Simulation summary

crystal & symmetry & case & functional & remark & result & experimental value \\
\hline
rock-salt indium monotelluride & - & - & N12-SX & - & calculated electronic band gap 0.00 eV & InTe (tetragonal TlSe-type, I4/mcm): band gap 0.4 eV (77 K, scanning tunnelling spectroscopy) \\
In3 Os1 & No. 136 & - & PBEsol & - & electron band mass 0.54 mₑ & - \\
tetragonal LaPt$_2$Ge$_2$ & - & - & r2SCAN & - & density of states within about 0.2 eV of the Fermi energy 0.502 states/eV per atom & - \\
La2 Ni1 O6 Zr1 & No. 148 & - & r2SCAN & not the ground state & magnetization M 0.20 μB/atom & - \\
ordered Si$_{0.25}$Ge$_{0.75}$ & No. 156 & +1.5% biaxial strain in the (0001) plane & SCAN & - & volume 22.7 Å3/atom & - \\
La2 O2 Si1 & No. 139 & - & HSE06 & - & volume 22.3 Å3/atom & - \\
Al1 B5 N4 P2 & No. 146 & -0.5% biaxial strain in the (0001) plane & rSCAN & - & harmonic mean of the directional hole effective masses 0.798 mₑ; elastic strain energy 1.014 meV per atom; average in-plane stress (tensile positive) -3.453 GPa & - \\
Pd2Ge & P63/mmc & - & r2SCAN & doubtful & unit-cell edge length c 5.650 Å & - \\
Co1 Fe3 & No. 10 & - & LDA (VWN) & - & density of states within about 0.2 eV of the Fermi energy 0.852 states/eV per atom; Fermi velocity averaged over the Fermi surface 3.197 10⁵ m/s; spin polarization P close to the Fermi level -5.96 %; largest local magnetic moment (spin contribution) 2.420 μ_B & - \\
ordered CoGa$_{0.75}$Al$_{0.25}$ & No. 166 & at 4.5 GPa & r2SCAN & - & change in cell volume -2.103 % & - \\
paramontroseite vanadium dioxide & - & -1% uniaxial strain along [001] & BEEF-vdW & - & magnetization M 0.33 μB/atom & - \\
HgZnSe2 & Cm & Cm order with 54% unlike pairs & vdW-DF-cx & doubtful: it includes the strain energy of another functional's geometry & energy relative to the Cm ordering with 58% unlike pairs 10.77 meV per atom & - \\